First-principles data

TiWCo5NiAl4 in Pmmm by GGA-PBEsol => density 8.051 g/cm³, mean distance to the nearest neighbour 2.466 Å, lattice constant a 2.784 Å, lattice constant b 4.168 Å, lattice constant c 12.32 Å, mean distance from the Ni site to its 14 nearest neighbours 2.678 Å
Hf3Pt2PdAl3 in P-62m by HSE => density of states within about 0.2 eV of the Fermi level 0.192 states/eV per atom
Ga2Si2S7 in C2/m by GGA-PBEsol (remark: without LO-TO splitting) => top optical phonon 509 cm⁻¹
CsNa2TaSe3O in Cm by r²SCAN => mean electron mass 1.53 electron masses
WAlO4 in Cmmm by PET-MAD-S 1.6 (machine-learned potential) => volume 10 Å³ per atom [experimental value: WAlO4 (C2/m): volume = 9.78 Å³/atom (diffraction)]
tetragonal TiRh, (001) in-plane biaxial strain of -2% by AM05 => density of states within about 0.2 eV of the Fermi level 1.187 states/eV per atom, mean Fermi velocity 3.756 10⁵ m/s
Ga4AlAsBi4 in Imm2 by LDA (remark: doubtful: it includes the strain energy of another functional's geometry) => energy of formation 0.0 eV per atom
In5Ga3Se7S in P3m1, at p = 0.5 GPa by HSE06+D3 => calculated band gap 1.3 eV
Nb3Ta2Mo2 in R-3m by GGA-PBEsol => lowest optical phonon at the zone centre (negative if imaginary) 116.2 cm⁻¹
Ni2AgAl3 in P3m1 by PBEsol+DMFT => largest lasting moment of a d shell in the paramagnet 0.090 μB, largest instantaneous moment of a d shell 0.966 μB, mass enhancement of the quasiparticles 1.226
C5H10N2Te2 in C2/c, at p = 6 GPa by HSE06+D3(BJ) => calculated band gap 1.7 eV
MnCoPd2Ni8 in P-1, (001) in-plane biaxial strain of +0.8% by r²SCAN => volume 12 Å³ per atom
ZrPd3Ge2Si2 in Pm by MACE-MPA-0 (machine-learned potential) (remark: doubtful: it relaxed to a cell whose proportions differ from the given one's by over 8%) => bulk modulus 107 GPa
C6H7NO3 in P21/m by PET-OMAD-S+D3(BJ) (machine-learned potential) => volume 9 Å³ per atom [experimental value: volume = 9.54 Å³/atom (200 K, diffraction)]
TiPd in P4/mmm by r2SCAN+SOC => density of states within about 0.2 eV of the Fermi level 1.239 states/eV per atom
W4S4Te3Se in Cm, -0.8% uniaxial strain along [010] by PET-MAD-S 1.6+D3(BJ) (machine-learned potential) => volume 21 Å³ per atom
Au7Ni2 in P-31m, under uniaxial strain of -1% in the [1-100] direction by r²SCAN => lattice constant a 4.930 Å, lattice constant c 6.815 Å, density 17.19 g/cm³, mean distance to the nearest neighbour 2.724 Å, shortest distance from Ni to its first shell of neighbours 2.718 Å, longest distance from Ni to its first shell of neighbours 2.876 Å
CaAs in P-62m by r2SCAN+D3(BJ) (remark: doubtful: it includes the strain energy of another functional's geometry) => energy of formation -1.3 eV per atom
Pt2CoNi9 in P4/mmm by MACE-MPA-0 (machine-learned potential) => bulk modulus 219 GPa
LaHf in Pm-3m by PET-MAD-S 1.6 (machine-learned potential) => elastic constant C11 37.15 GPa, elastic constant C12 57.07 GPa, elastic constant C44 37.18 GPa
C26H34N4 in P-1, at p = 3 GPa by HSE06+D3 => lattice constant a 4.891 Å, lattice constant b 7.821 Å, lattice constant c 11.86 Å, density 1.505 g/cm³, mean distance to the nearest neighbour 1.140 Å, shortest distance from H to its first shell of neighbours 1.076 Å
RuPt5 in C2/m, at p = 16 GPa by HSE => density of states within about 0.2 eV of the Fermi level 0.939 states/eV per atom
Pb2AlNbO6 in Fm-3m, under uniaxial strain of -1.2% in the [110] direction by SevenNet-0+D3(BJ) (machine-learned potential) => volume 12 Å³ per atom
W3S5Se in P3m1 by r2SCAN+rVV10 => calculated smallest direct gap 1.421 eV